Simulation summary

At the DFT-PBE level, rhombohedral SrSi2 [R-3m] shows a lowest optical phonon at the zone centre (negative if imaginary) of 123.0 cm⁻¹. Experiment gives unstrained InP (F-43m) a volume of 25.41 Å³/atom (diffraction). According to DFT (LDA), ZB InP (uniaxial [001] strain of +1.5%) has a volume of 25 Å³/atom.